Simulation summary

B3LYP run on ordered Ba₀.₅Sr₀.₅Zr₀.₅Ti₀.₅O₃ (F4̄3m), -2% biaxial strain in the (001) plane finished: calculated smallest direct gap = 4.252 eV
PBE0@PBE run on GeSnO3 (Amm2) finished: calculated smallest direct gap = 4.298 eV
PBE+D3(BJ) run on GaAl2Sb3 (I-4m2) finished: calculated smallest direct gap = 0.800 eV
HSE06@PBE run on Br6 K2 Se1 (Fm3̄m), +1.5% biaxial strain in the (001) plane finished: calculated smallest direct gap = 2.954 eV
HSE06+D3(BJ) run on O10 P4 Sb1 Ta1 (Pc), -0.5% biaxial strain in the (010) plane finished: calculated smallest direct gap = 2.672 eV
HSE06@PBE run on lanthanum yttrium aluminum oxide LaYAl₂O₆ (I4̄2m), -0.5% biaxial strain in the (001) plane finished: calculated smallest direct gap = 5.381 eV
DFT-LDA run on gamma-CuBr finished: calculated smallest direct gap = 0.362 eV [experiment: band gap 2.94 eV (cubic, 293 K)]
HSE06@PBE run on ordered Ge₁.₅Si₁.₅N₄ (R3) finished: calculated smallest direct gap = 4.410 eV
PW91 run on ordered ScIn₀.₅Ga₀.₅O₃ (R3) finished: calculated smallest direct gap = 3.494 eV
HSEsol run on TiSiO4 (C2), +1.5% biaxial strain in the (001) plane finished: calculated smallest direct gap = 5.356 eV
HSE06 hybrid DFT run on tungsten sulfide WS₂, free-standing 2D crystal, +1.2% biaxial strain in its plane finished: calculated smallest direct gap = 2.281 eV
r2SCAN meta-GGA run on ordered Cd₀.₂₅Zn₀.₇₅S₀.₅Te₀.₅ (P4̄m2), +1.6% biaxial strain in the (001) plane finished: calculated smallest direct gap = 1.318 eV
DFT (PBEsol) run on KAl4O6I (P6/mmm) finished: calculated smallest direct gap = 1.806 eV
DFT (PBE) run on Ga4Se3Te3 (C2) finished: calculated smallest direct gap = 0.622 eV
DFT (PBEsol) run on rubidium sodium bismuth fluoride Rb₂NaBiF₆ (P4/mmm) finished: calculated smallest direct gap = 3.202 eV
WC run on ordered Ga₀.₅In₀.₅N (P4/nmm) finished: calculated smallest direct gap = 0.708 eV [experiment: Ga0.5In0.5N (alloy, wurtzite, P63mc): band gap 1.75 eV (film, 295 K, optical absorption)]